DFT results

According to LDA, a freestanding sheet of ordered Sb2Se1.5Te0.25S1.25 has a mean distance to the nearest neighbour of 2.616 Å, a height between the outermost atoms of 10.84 Å, a lattice constant a of 3.909 Å, a lattice constant b of 10.93 Å, a mean distance from Te to its 2 nearest neighbours of 2.908 Å and a mean distance from S to its 2 nearest neighbours of 2.616 Å.

At the PET-MAD-S 1.6+D3(BJ) (machine-learned potential) level, ZrCl4 (space group P2/c) shows a volume of 27.4 Å³/atom. In the lab, it shows a volume of 27.82 Å³/atom (diffraction).

According to rSCAN, a (11-20)-oriented ordered AlP0.5As0.5 surface (space group R3m) (7.9 Å thick) has a computed band gap of 1.53 eV.

According to AM05, TiCoNiSi6 (space group P3m1) has a density of states within about 0.4 eV of the Fermi level of 0.284 states/eV per atom.